Al2SbP (P-4m2) / PBE+D3(BJ) / volume: 24 Å³ per atom
AuSb2 (Pa-3) / DFT (PBE) / volume: 26 Å³ per atom [experiment: volume 24.60 Å³/atom (diffraction)]
monoclinic Pb2CdHg3Se2Te4 (Cm) / DFT (PBEsol) / volume: 32 Å³ per atom
gamma-CuI (F-43m) / MACE-MPA-0 (machine-learned potential) / volume: 28 Å³ per atom [experiment: volume 27.74 Å³/atom (diffraction)]
monoclinic Zn6GaAl3O12 (Cm) / DFT (PBE) / volume: 11 Å³ per atom
Fe6ZnHgC2 (Fm-3m) / DFT (PBE) / volume: 11 Å³ per atom
rhombohedral In2TeSe (R3m) / PBE+D3(BJ) / volume: 32 Å³ per atom
monoclinic TiV2TaO8 (Pm) / MACE-MPA-0 (machine-learned potential) / volume: 11 Å³ per atom